Calculated properties

1. NiPt2TiSi4 in Pm, monoclinic: r²SCAN density of states within about 0.4 eV of the Fermi level 0.470 states/eV per atom
2. NbMoS4 in P-6m2, Ta substituting for Nb, under +3% of biaxial strain in the (0001) plane, 1 in 4: PBE+D3(BJ) density of states within about 0.4 eV of the Fermi level 0.357 states/eV per atom
3. Cd3ZnBa4O4Se4 in Pm, monoclinic: GGA-PBE density 5.602 g/cm³, mean distance to the nearest neighbour 2.389 Å, lattice constant a 7.206 Å, lattice constant b 3.909 Å, lattice constant c 14.07 Å, β of the conventional cell 95.20 °
4. AlScLa2O6 in R-3, rhombohedral: PBE0 (remark: doubtful: it includes the strain energy of another functional's geometry) energy of mixing from LaAlO3 and LaScO3 in the R-3c structure 10.92 meV/atom
5. ZnPdTi2 (110) surface in P4/mmm, tetragonal, 6.8-Å-thick slab: rev-vdW-DF2 calculated band gap 0.00 eV
6. SiGe7 in R3, rhombohedral: revTPSS (remark: doubtful: it includes the strain energy of another functional's geometry) energy of mixing from Si and Ge in the Ia-3 structure 11.44 meV/atom
7. BiGaCu2 in P-6m2, hexagonal, Pb_Bi defect, 1 in every 8 substituted: GGA-PBEsol lattice constant a 4.053 Å, lattice constant c 5.050 Å, mean distance from the doped site to its 6 nearest neighbours 2.698 Å, change in volume per atom -0.311 %
8. layered lithium niobite (11-20) surface, 4.4-Å-thick slab: PET-OMat-S (machine-learned potential) surface energy 1.88 J/m²
9. B11 CuTi (001) surface, 11.7-Å-thick slab: GGA-PBEsol surface energy 2.73 J/m²
10. α-quartz silicon dioxide (0001) surface in P3221, trigonal, 5.4-Å-thick slab: GGA-PBEsol ionization energy 8.26 eV; vs lab value: SiO2 (amorphous): ionisation energy 9.4 eV
11. InScN2 (11-20) surface in R-3m, rhombohedral, 4.9-Å-thick slab: PET-OMat-S (machine-learned potential) surface energy 2.04 J/m²
12. AlInCdO4 in R3m, rhombohedral: GGA-PBE volume 12.6 Å³ per atom
13. fluorite-type CuAl2 in Fm-3m, cubic, neutral N_i defect, periodic cell with 24 atoms: GGA-PBEsol density of states within about 0.4 eV of the Fermi level 0.320 states/eV per atom
14. ZrHfSe4 in I-4m2, tetragonal, neutral V_Zr defect, periodic cell with 30 atoms: GGA-PBE net spin moment of the cell 0.000 μB, largest spin moment on one atom 0.000 μB
15. Nb3TaN4 (100) surface in Imm2, orthorhombic, 7.4-Å-thick slab: GGA-PBEsol surface energy 2.94 J/m²
16. 2H-elemental silver (11-20) surface, 8.8-Å-thick slab: MS2 (remark: doubtful: it includes the strain energy of another functional's geometry) surface energy 1.13 J/m²; vs lab value: Ag (Fm-3m): mean surface energy 1.14 J/m²
17. GaBAl6P8 in P1: LDA (remark: doubtful) electron effective mass 0.43 electron masses
18. PtSn2S6 in P-3m1, trigonal, neutral Sn_Pt defect, supercell size: 36 atoms, reference: pure elements: rev-vdW-DF2 (remark: doubtful: it includes the strain energy of another functional's geometry) formation energy 0.09 eV
19. GaIn2Se2S, two-dimensional (2D) nanosheet: GGA-PBEsol ionization energy 6.05 eV
20. HgCdTe2 (11-20) surface in R3m, rhombohedral, 7.1-Å-thick slab: PET-OMAD-S (machine-learned potential) surface energy 0.22 J/m²
21. hexagonal nickel(II) telluride, Co_Ni defect, +0.5% (0001) epitaxial strain, dopant fraction 1/16: GGA-PBEsol substitution energy 0.22 eV
22. GeSi5 in Imm2, (100) surface, 5.8 Å film, hydrogen-capped: HSE calculated band gap 2.22 eV
23. Cd2Zn2S3Se in P3m1, neutral Cd vacancy (site 2 of 2), 32-atom cell, from the pure elements: PET-OMat-S+D3(BJ) (machine-learned potential) formation energy 3.58 eV
24. layered alpha-lithium aluminum oxide: rigid-ion Morse (force field) volume 7.9 Å³ per atom; vs lab value: LiAlO2 (P41212): volume 10.52 Å³/atom (diffraction)